| Crystal | Space group | Method | Result | experiment |
|---|---|---|---|---|
| NiAgCu3 | Imm2 | HSE | average volume per atom 13 A^3/atom | - |
| CoPdB2 | Amm2 | revTPSS | computed bandgap energy 0.0 eV | - |
| Rb2PdF6 | Fm-3m | GGA-PBEsol | average volume per atom 17 A^3/atom | volume = 17.48 Å³/atom (diffraction) |
| SrScAgS3 | Cmcm | r²SCAN | E_form -1.7 eV per atom | - |